Calculated properties

SevenNet-0 (machine-learned potential) run on CaBi2F8 (1 0 0) (I4/mmm, #139), thickness t = 8.4 Å finished: surface energy σ = 0.38 J/m2
r²SCAN+D3(BJ)-ATM run on MgY4Ag5 (P4/mmm, #123), neutral Ag interstitial (Ag_i), supercell size: 40 atoms finished: DOS within ~0.4 eV of E_F = 0.608 states/eV per atom
r2SCAN meta-GGA run on YGe (Pnma, #62) finished: DOS within ~0.4 eV of E_F = 0.437 states/eV per atom
r2SCAN meta-GGA run on CaAg2SiSe4 (1 0 0) (I222, #23), thickness t = 7.0 Å finished: mean nearest-neighbour (NN) spacing = 2.476 angstrom, slab thickness between the outermost nuclei = 6.264 angstrom, min. internuclear distance = 2.274 angstrom
HSE06 hybrid DFT run on MgCd3Se4 (P3m1, #156), Sb replacing Se (SbSe) (site 1 of 4), 1 out of 16 finished: theoretical HOMO-LUMO gap = 0.000 eV
HSE06 hybrid DFT run on Pb2Sn4Zn2SeS7 (P1) (remark: doubtful: it includes the strain energy of another functional's geometry) finished: mixing enthalpy with respect to Cm PbSn2ZnS4 and Cm PbSn2ZnSe4 = 1.262 meV per atom
r2SCAN meta-GGA run on Fr2NiCl6 (Fm-3m, #225) finished: lattice constant a = 10.44 angstrom
MEAM (force field) run on elemental iron (Fe) (P6/mmm, #191) finished: volume = 11.9 Å^3/atom; vs lab value: Fe (Im-3m): volume 11.78 Å³/atom (diffraction)
r2SCAN meta-GGA run on KRhSe2 (11-20) (R3m, #160), thickness t = 9.6 Å finished: electron affinity (EA) = 3.38 eV
r2SCAN meta-GGA run on Y8GeSe3S3 (R-3m, #166), neutral interstitial C (C_i), supercell size: 30 atoms finished: largest displacement of a host atom = 0.245 angstrom
r2SCAN meta-GGA run on La4SiAs2Se (P2/m, #10), P replacing Si (PSi), 25% P-doped (remark: doubtful: the average over energy may be far from the value at the Fermi level itself, and can even change the other way) finished: DOS within ~0.4 eV of E_F = 0.215 states/eV per atom
DFT (PBEsol) run on BaAu2 (1 1 0) (I41/amd, #141), thickness t = 9.4 Å (remark: doubtful) finished: DOS within ~0.2 eV of E_F = 0.364 states/eV per atom
HSE06 hybrid DFT run on calcium silicon nitride (CaSiN2) (I-42d, #122) finished: theoretical width of the largest electronic gap close to E_F = 5.410 eV, theoretical HOMO-LUMO gap = 5.410 eV; vs lab value: CaSiN2 (Pbca): optical gap 4.5 eV (at an unstated temperature, by diffuse reflectance)
LAK run on Mg5Ni3O8 (R-3m, #166) finished: largest local spin magnetic moment μ_spin = 1.671 μB
MS2 run on W4Ta7Mo5 (P-43m) (remark: doubtful) finished: index of refraction at 193 nm = 1.188
DFT (PBEsol) run on HfZrGe2As2 (P4mm, #99), neutral Hf antisite on the Zr site (HfZr), supercell size: 24 atoms finished: DOS within ~0.4 eV of E_F = 0.333 states/eV per atom
r2SCAN meta-GGA run on Bi3InO6 (R-3, #148), S replacing O (SO) (4-fold site), 1 out of 24 finished: lattice constant a = 10.45 angstrom, c-axis lattice parameter = 10.87 angstrom, doped-site bond distance d_avg, averaged over the 4 nearest neighbours = 2.725 angstrom, relative variation of the volume per atom = 2.743 %
vdW-DF3-opt2 run on MgCd8 (I4/mmm, #139) finished: volume = 21.4 Å^3/atom
DFT-LDA run on Cd4SSeTe2 (Pmm2, #25), neutral S-site vacancy (VS), supercell size: 32 atoms finished: theoretical width of the largest electronic gap close to E_F = 1.030 eV, theoretical HOMO-LUMO gap = 1.030 eV
r2SCAN meta-GGA run on Ti2RhPtGa2 (P-6m2, #187), neutral Ga antisite on the Ti site (GaTi), relative to the pure elements, supercell of 36 atoms finished: defect formation enthalpy ΔH_f = 1.54 eV
MACE-MPA-0 (machine-learned potential) run on Ag2Cu3Al2 (0 0 1) (C2/m, #12), thickness t = 20.8 Å finished: surface energy σ = 0.93 J/m2
DFT-LDA run on NbRuCu (1 1 0) (I4mm, #107), thickness t = 11.4 Å (remark: doubtful: it includes the strain energy of another functional's geometry) finished: surface energy σ = 2.52 J/m2
HISS run on distrontium stannate (Sr2SnO4) (Cmce, #64), W replacing Sn (WSn), 1 out of 4 finished: theoretical width of the largest electronic gap close to E_F = 3.332 eV, theoretical HOMO-LUMO gap = 2.374 eV, total magnetization of the cell = 2 μB, largest local spin magnetic moment μ_spin = 1.083 μB; vs lab value: undoped Sr2SnO4 (Cmce): optical gap 4.6 eV (roughly, at an unstated temperature, by optical absorption)
HSE06 hybrid DFT run on vacancy-ordered double perovskite Rb2HfCl6 (Fm-3m), Te substituting for Hf, 1 in 4 finished: theoretical width of the largest electronic gap close to E_F = 4.118 eV, theoretical HOMO-LUMO gap = 4.118 eV